Calculated properties

cubic F2Sr
functional: B3LYP
bulk elastic modulus: 68 GPa
measured: bulk modulus = 69.9 GPa

hausmannite (Mn3O4)
functional: PBE
bulk elastic modulus: 117 GPa
measured: bulk modulus = 132.6 GPa (synchrotron X-ray diffraction to 7.2 GPa)

matlockite-type ClFSr [#129]
functional: rev-vdW-DF2
bulk elastic modulus: 54 GPa
measured: bulk modulus = 53.7 GPa

MnO3Si clinopyroxene
functional: revPBE, Reuss's bound, as under hydrostatic pressure
bulk elastic modulus: 109 GPa
measured: bulk modulus = 102 GPa (clinopyroxene P21/c)

skutterudite CoAs3 [Im-3]
functional: vdW-DF2
bulk elastic modulus: 81 GPa
measured: bulk modulus = 101 GPa (skutterudite)

hcp Tm
functional: rVV10
bulk elastic modulus: 48 GPa
measured: bulk modulus = 44.5 GPa (hexagonal)

CuMnO2 [C2/m]
functional: PBE+D3, Reuss's bound, as under hydrostatic pressure
bulk elastic modulus: 98 GPa
measured: bulk modulus = 116 GPa (monoclinic distorted delafossite, powder, synchrotron XRD in diamond anvil cell)

ordered chalcopyrite P2SnZn
functional: PET-MAD, Reuss's bound at 300 K, on a structure that the potential relaxed and DFT didn't
bulk elastic modulus: 64 GPa
measured: bulk modulus = 69.4 GPa (chalcopyrite, 298 K)

trippkeite (As2CuO4)
functional: B3LYP
bulk elastic modulus: 16 GPa

indium niobium oxide InNbO4 [#13]
functional: BEEF-vdW
bulk elastic modulus: 155 GPa
measured: bulk modulus = 179 GPa (wolframite)

diaspore (AlHO2) [#62]
functional: PET-MAD, Reuss's bound at 300 K, on a structure that the potential relaxed and DFT didn't
bulk elastic modulus: 141 GPa
measured: bulk modulus = 145.3 GPa (ultrasonics by Haussühl)

filled skutterudite CeFe4P12 [#204]
functional: BLYP
bulk elastic modulus: 129 GPa
measured: bulk modulus = 162 GPa (filled skutterudite, high-pressure X-ray diffraction)

ClFeO [#59]
functional: HSEsol, Reuss's bound, as under hydrostatic pressure
bulk elastic modulus: 6 GPa
measured: bulk modulus = 45 GPa (ClFeO type, 6 K, XRD equation of state)

β-brass (CuZn) [#221]
functional: SCAN
bulk elastic modulus: 137 GPa
measured: bulk modulus = 116.2 GPa (from measured elastic constants)

beta-FeB [Pnma]
functional: PBE+D3
bulk elastic modulus: 308 GPa
measured: bulk modulus = 248 GPa (powder, X-ray diffraction in a diamond anvil cell to 24 GPa)

triclinic CuO4W [#2]
functional: B3LYP
bulk elastic modulus: 82 GPa
measured: bulk modulus = 139 GPa